First-principles data

monoclinic K2Al2Sb3 (P2_1/c, #14); r2SCAN+rVV10; formation energy per atom -0.49 eV/atom
NaAlMo2O8 (C2/c); r2SCAN shifted to the HSE06 gap; static index of refraction (electronic only) 1.91; optical dielectric constant 3.64; index of refraction at 589 nm 1.95; Δn (long-wavelength limit) 0.038; optical anisotropy Δn (589 nm) 0.040; Abbe no. 30
monoclinic C4H14Br2N2NiO6 (P2_1/c, #14); r2SCAN+U+rVV10; volume 9.6 A^3/atom; vs experiment: volume = 9.97 Å³/atom (293 K, diffraction)
monoclinic K2Sn5Cl12 (C2/m, #12); r2SCAN+rVV10; EFG V_zz (K) 0.80 ×10²¹ V/m²; EFG asymmetry (K) 0.64; K quadrupolar coupling constant C_Q (absolute value) 1.17 MHz; position of the highest-frequency peak in the potassium NQR spectrum 0.625 MHz
rhombohedral TlNbO3 (R-3, #148); r2SCAN+rVV10; mean net atomic charge of Tl from Bader analysis 0.79 e; mean net atomic charge of Nb from Bader analysis 2.82 e; mean net atomic charge of O from Bader analysis -1.21 e
triclinic C14H28CoNa2O20 (P-1, #2); r2SCAN+U+rVV10; mean net atomic charge of Na from Bader analysis 0.90 e; mean net atomic charge of Co from Bader analysis 1.46 e; mean net atomic charge of H from Bader analysis 0.55 e; mean net atomic charge of C from Bader analysis 0.48 e; mean net atomic charge of O from Bader analysis -1.27 e
monoclinic Pd3ZnB (Cc, #9); r2SCAN; B quadrupolar coupling constant C_Q (absolute value) 0.620 MHz; position of the highest-frequency peak in the boron NQR spectrum 0.315 MHz
monoclinic TiRhCu (C2/c, #15); r2SCAN; formation energy per atom -0.50 eV/atom